Computed values

[r²SCAN+SOC] cubic Co3PtN (cobalt platinum nitride) [Pm-3m, cubic]: net moment = 1.11 μB per atom
[LAK] Pt5Rh [P4/mmm]: energy of formation = -0.02 eV per atom
[HISS] monoclinic intermetallic Zn2Al [C2/m, monoclinic]: density of states within about 0.2 eV of the Fermi level = 0.243 states/eV per atom
[optB88-vdW] rhombohedral ScCuO2, +0.5% (11-20) biaxial strain: volume = 13.0 Å³ per atom [experiment: unstrained ScCuO2 (R-3m): volume = 12.75 Å³/atom (diffraction)]
[HSE06] trigonal Gd3As2Bi [P-3m1, trigonal] (remark: without LO-TO splitting): top optical phonon = 185 cm⁻¹
[HSE06] hexagonal CrS (chromium sulfide) [P63/mmc, hexagonal], using the CrSe cell parameters: density of states within about 0.2 eV of the Fermi level = 0.297 states/eV per atom, spin polarisation near the Fermi level = 100 %, largest spin moment on one atom = 3.931 μB [experiment: unstrained CrS (monoclinic, C2/c): ordered moment = 3.4 μB (for Cr, neutron diffraction)]
[MS-PBEl] Cu6Ge2S [P-62m] (remark: doubtful: it includes the strain energy of another functional's geometry): energy of formation = 0.12 eV per atom
[PBEsol] orthorhombic MgCdZn2S4 (magnesium cadmium zinc sulfide) [Amm2, orthorhombic]: energy of formation = -0.92 eV per atom
[r2SCAN] 3C-AlN, uniaxially strained by -3% along [110], zero transverse strain (remark: without LO-TO splitting): top optical phonon = 698 cm⁻¹ [experiment: AlN (F-43m): highest zone-centre phonon = 646 cm⁻¹ (film, infrared spectroscopic ellipsometry)]
[PBEsol] trigonal BaBiAsO6 [P312, trigonal]: static permittivity = 12.5
[PBEsol] trigonal In2SiSTe2 [P3m1, trigonal] (remark: doubtful: it relaxed to a cell whose proportions differ from the given one's by over 8%): density of states within about 0.2 eV of the Fermi level = 0.420 states/eV per atom, shear modulus (Hill average) = 12.93 GPa, Young's modulus (Hill average) = 35.38 GPa, elastic constant C11 = 77.30 GPa, elastic constant C12 = 40.34 GPa, elastic constant C13 = 36.04 GPa
[MACE-MPA-0 (machine-learned potential)] cubic Cs2KAgF6 (cesium potassium silver fluoride) [Fm-3m, cubic]: volume = 21.2 Å³ per atom [experiment: volume = 19.31 Å³/atom (diffraction)]